Calculated properties

GGA-PBEsol run on Ga3AlPAs3 (Pmm2) finished: lowest optical phonon frequency at Γ (imaginary shown as negative) = 66.99 cm^-1
r²SCAN run on TlLiKSb (R3m, rhombohedral) finished: volume per atom = 32.4 Å³ per atom
LC-ωPBE run on Y2La2O4TeSe (Amm2, orthorhombic) finished: calculated E_g (direct) = 7.565 eV
GGA-PBEsol run on Sc2AlGaN4 (R3m) finished: static dielectric constant = 43.5
r²SCAN-L run on CuPd2Pt (P4/mmm, tetragonal) finished: volume per atom = 14.6 Å³ per atom
GGA-PBEsol run on GaZn2NaO4 (I-42m, tetragonal), (110) plane strained biaxially by +2% finished: E_strained − E_unstrained = 4.772 meV per atom, half-trace of the in-plane stress tensor (compression negative) = 3.173 GPa
r²SCAN run on Ga2AgAu2Sc (P-3m1, trigonal) finished: D(E) averaged from about 0.2 eV below to about 0.2 eV above E_F = 0.462 states/eV per atom, Drude plasma energy ħω_p averaged over directions = 5.817 eV, in-plane Drude plasma frequency = 5.663 eV, free-carrier plasma energy in the c direction = 6.115 eV, direction-averaged ρλ = 10.64 10⁻¹⁶ Ω m², product of resistivity and electron mean free path in the ab plane = 10.82 10⁻¹⁶ Ω m²
GGA-PBEsol run on Fe2Co3Ni (C2/m) finished: lowest optical phonon frequency at Γ (imaginary shown as negative) = 147.1 cm^-1
HSE run on HfTi3C2N2 (Cmmm, orthorhombic), same cell size and shape as Ti3NbC2N2 finished: D(E) averaged from about 0.2 eV below to about 0.2 eV above E_F = 0.261 states/eV per atom
DD-r²SCANH run on chalcopyrite AgGaSe2 (I-42d) finished: calculated E_g (direct) = 1.555 eV; vs experiment: band gap = 1.79 eV
rMS-RPBEl run on Mn3N (P6322) (remark: not the ground state) finished: magnetic moment per atom = 2.20 μ_B/atom
GGA-PBEsol run on MgPb5ZnTe7 (R3m) finished: direction-averaged hole mass m_h (harmonic mean) = 0.486 m_0